Formula  Space group  Case  Functional  Remark  Result  experiment
tetragonal CaIn₂Si₂  P4mm, no. 99  (001) in-plane biaxial strain of +1%  AM05  -  E_strain 1.667 meV/atom; mean in-plane stress σ∥ (positive = tensile) 0.933 GPa  -
B1-MoN  Fm-3m  -  SevenNet-0 (machine-learned potential)  -  volume 10.3 Å³/atom  MoN (P63mc): volume 10.01 Å³/atom (diffraction)
rhombohedral ordered InGa₀.₅Al₀.₅O₃  R3, no. 146  -  r2SCAN+rVV10  doubtful  hole effective mass (harmonic mean over directions) 1.630 m₀  -
trigonal TiNbCrN₃  P3̄m1, no. 164  P3̄m1 ordered phase, 0% dissimilar pairs  DFT-HSE06  -  largest on-site spin moment 2.754 μ_B  -
CeB6  Pm-3m  -  DFT-r2SCAN  without LO-TO splitting  highest Γ-point phonon frequency 1303 cm^-1  highest zone-centre phonon 1271 cm⁻¹ (single crystal, 300 K, Raman scattering)
trigonal ordered Hg₀.₅Zn₀.₅S₀.₇₅Se₀.₂₅  P3m1, no. 156  -  DFT-PBEsol  -  elastic stiffness constant C33 119.3 GPa; elastic stiffness constant C44 18.60 GPa; Poisson's ratio (Voigt–Reuss–Hill average) 0.349; polycrystalline longitudinal sound velocity 3.811 km s⁻¹; aggregate shear-wave velocity VS 1.836 km s⁻¹; elastic Debye temperature θD 216.1 K  -
monoclinic Ge₃C  C2/m, no. 12  -  DFT-PBEsol  -  volume 16.5 Å³/atom  -
CuZnSn2O6  R3  -  MACE-MPA-0 (machine-learned potential)  -  E_f -1.44 eV/atom  -
rhombohedral La₂PbHfO₆  R3̄, no. 148  at p = 4 GPa  vdW-DF-cx  -  effective mass of electrons 1.84 m₀  -
orthorhombic Na₂PtO₂  Immm, no. 71  (001) in-plane biaxial strain of +2.4%, no out-of-plane cell relaxation  DFT-PBEsol  doubtful  hole effective mass (harmonic mean over directions) 2.345 m₀  -
orthorhombic Mn₅CdO₈  F222, no. 22  -  PBE+U  -  volume 12.2 Å³/atom  -
monoclinic ZrGe₄SiN₈  C2/m, no. 12  -  PET-OMat-S (machine-learned potential)  -  volume 10.6 Å³/atom  -
tetragonal ZrSi₄C₅  I4̄, no. 82  -  GFN1-xTB (tight binding)  -  volume 12.1 Å³/atom  -
monoclinic ordered Ta₀.₆Nb₀.₄N  Cm, no. 8  -  MACE-MPA-0 (machine-learned potential)  without LO-TO splitting  highest Γ-point phonon frequency 557 cm^-1  -
monoclinic ordered Sb₂Se₁.₅Te₁.₅  Pm, no. 6  -2% [100] uniaxial strain  GLLB-SC  doubtful  hole effective mass (harmonic mean over directions) 0.285 m₀  -
tetragonal Th₂Ag  I4/mcm, no. 140  -  DFT-r2SCAN  -  mass density 11.29 g/cm³; mean nearest-neighbour distance 3.119 angstrom; lattice constant a 7.610 angstrom; c-axis length 5.810 angstrom; mean bond length between the Ag site and its 10 nearest neighbours 3.161 angstrom  a = 7.56, c = 5.84 Å (CuAl2 type)